Within Boltzmann equation in r2SCAN+rVV10, CuO4Pd3 (Pmna) (temperature: 300) (remark: without scattering by spins) is found to have an average κ_lat (r2SCAN+vdW, 300 K) of 57.0 W m-1 K-1, a smallest eigenvalue of the κ_L tensor at 300 K (r2SCAN-BTE) of 52.38 W m-1 K-1 and a ratio of maximum to minimum directional lattice thermal conductivity at 300 K from the Boltzmann transport equation with the r2SCAN functional of 1.14.
Within r²SCAN, Al3C7Hf4Si (P3m1) is found to have a G of 175 GPa and a modulus of elasticity in tension of 411 GPa.
O6Se2Si (P42/m) was studied in HSE06+D3, where its total magnetic moment per atom equals 0.00 Bohr magnetons per atom.
Ge2ON2 (P63/m) was studied in r²SCAN, where its G equals 44 GPa and its modulus of elasticity in tension equals 114 GPa.
Hg2AuAlTe4 (I-42m) was studied in r2SCAN+rVV10, where its volume equals 32.1 Å3/atom.
F2V (Pnma) (temperature: 300) was studied in Boltzmann equation in r2SCAN+U, where its mean relative phonon linewidth at 300 K (r2SCAN+U) equals 1.4 % and its proportion of κ_lat due to intermode phonon tunnelling at 300 K (Boltzmann transport, r²SCAN+U) equals 5.00 %.
GaNOZn (R3m) was studied in r²SCAN, where its ρ_calc equals 5.93 g/cm^3, its energy relative to competing phases equals 8 meV atom⁻¹ and its cohesive energy equals 4.13 eV atom⁻¹.
Within r²SCAN, CoCuFe4 (P3m1) is found to have a calculated bandgap of 0.00 eV.
Sr11Sb10 (Immm) was studied in r2SCAN+rVV10, where its volume equals 34.0 Å3/atom. When Sr11Sb10 (I4/mmm) is measured, the volume is 33.36 Å³/atom (130 K, diffraction).
Within r²SCAN, Al17P6 (P-4m2) is found to have a G of 42 GPa and a modulus of elasticity in tension of 108 GPa.
LiCu3HfTiO6 (C2) was studied in r2SCAN+U, where its G equals 41 GPa and its modulus of elasticity in tension equals 111 GPa.
Within r²SCAN, the (10-10) RhRu3Sc3Sn surface (R-3m) is found to have a surface energy of 2.27 J m⁻².
InNb3S6 (P-62m) was studied in r²SCAN, where its incompressibility equals 54 GPa.
Within r²SCAN, DyThNi3P3O (P4/nmm) is found to have an enthalpy of formation of -1.63 eV atom⁻¹.
Within r2SCAN+rVV10, ZrNb5InSb (Pmm2) is found to have a G of 39.6 GPa and a modulus of elasticity in tension of 110 GPa.
Within r²SCAN, the (01-13) C2NbSc2Se surface (P-3m1) is found to have a surface energy of 1.09 J m⁻².
LiNiO2 (C2/m) was studied in r2SCAN+U, where its volume equals 8.4 Å3/atom.
the (1 1 0) CaIn6La surface (Fm-3m) was studied in r²SCAN, where its workfunction equals 3.73 eV.
The (110) surface of Al2Si2O7 (C2/m) was studied in r²SCAN, where its surface energy equals 0.76 J m⁻².
LiNi2Si (Fm-3m) was studied in r²SCAN, where its ρ_calc equals 6.13 g/cm^3, its energy relative to competing phases equals -47 meV atom⁻¹, its cohesive energy equals 4.37 eV atom⁻¹ and its DOS at the Fermi level equals 0.54 per eV per atom.
Within r²SCAN, BiO4Sr2 (Pbam) is found to have a ρ_calc of 6.57 g/cm^3, an energy relative to competing phases of 41 meV atom⁻¹, a cohesive energy of 4.72 eV atom⁻¹ and a DOS at the Fermi level of 0.29 per eV per atom.
CdCs4Ga12P4Sb6 (I-43m) (temperature: 900, bands: hse06, carriers: electrons, doping: 19) was studied in phonons at Γ and the response to a field (r2SCAN), where its ε_static as supplied to AMSET equals 17.0 and its polar phonon effective energy ħω_eff equals 22 meV.
Ga3In2NO6 (R3m) was studied in first-order quasi-harmonic phonons in HSE06 (with r2SCAN's k-mesh correction), where its quasi-harmonic atomic volume at 300 K (HSE06) equals 11.60 Å3/atom and its fraction of the positive contribution to thermal expansion canceled by modes with negative Grüneisen parameters at 300 K (HSE06) equals 2 %.
Within r2SCAN+rVV10, the (11-20) surface of Ba6HfTe4S6 (P-3) is found to have a surface energy of 0.50 J m⁻².
Within r²SCAN, LiPd2Be15 (R-3m) is found to have an incompressibility of 126 GPa.
Within Boltzmann equation in the hybrid HSE06, with Be's mass set to 28.1, BeN2Si (P-4m2) (temperature: 300, mass of: Be, mass: 28.1) is found to have a wave-like tunneling fraction of κ_L at 300 K from the HSE06 Boltzmann transport equation with one element's atomic mass altered of 0.07 %, a 4ph share of the total scattering rate of heat-carrying phonons at 300 K (HSE06 phonon BTE, mass substitution on one element) of 1.9 %, a phonon mean free path at 50% cumulative lattice thermal conductivity at 300 K (BTE, HSE06, one element's mass changed) of 142.3 nm, an a-axis lattice thermal conductivity at 300 K (BTE, HSE06, atomic mass of one element modified) of 150.97 W m-1 K-1, a lattice thermal conductivity along the b axis at 300 K from the Boltzmann transport equation in HSE06 with the atomic mass of one element changed of 150.97 W m-1 K-1 and a κ_ph parallel to c at 300 K from the Peierls–Boltzmann equation at the HSE06 level, with one element assigned a different mass of 103.58 W m-1 K-1.
Ba2YAlO5 (P21/c) (temperature: 300, mass of: Ba, mass: 88.9) was studied in Boltzmann equation in r2SCAN, with Ba's mass set to 88.9, where its orientation-averaged phonon thermal conductivity at 300 K from the Boltzmann transport equation using r²SCAN and a modified mass for one element equals 2.03 W m-1 K-1, its r2SCAN Boltzmann-transport lattice thermal conductivity κ_l along the best-conducting direction at 300 K after mass substitution on one element equals 2.22 W m-1 K-1, its smallest principal component of the lattice thermal conductivity tensor at 300 K from the Boltzmann transport equation with r²SCAN and a modified mass for one element equals 1.82 W m-1 K-1, its lattice thermal conductivity anisotropy κ_max/κ_min at 300 K with one element's mass changed (BTE, r2SCAN) equals 1.22, its orientationally averaged lattice thermal conductivity κ_l at 300 K with monoisotopic elements and mass substitution on one species (Peierls–Boltzmann equation, r2SCAN) equals 2.03 W m-1 K-1 and its mean relative phonon linewidth at 300 K (BTE, r2SCAN, one element's mass changed) equals 3.34 %.
RbInBr2 (Pnma) was studied in r2SCAN with independent particles and HSE06's gap, at long wavelengths, where its long-wavelength birefringence in the independent-particle approximation equals 0.931 and its static refractive index in the independent-particle approximation equals 2.27.
Within GGA-PBEsol, Be3GeRu2 (P4/mmm) is found to have an incompressibility of 187 GPa.
RbBaP (P4/nmm) was studied in GW (G0W0@r2SCAN), where its calculated bandgap equals 1.81 eV.
Al3Ga3Te10Tl2 (R32) was studied in r²SCAN, where its volume equals 33.8 Å3/atom.
HgSn6 (Cmcm) was studied in HSE, where its calculated bandgap equals 0.34 eV.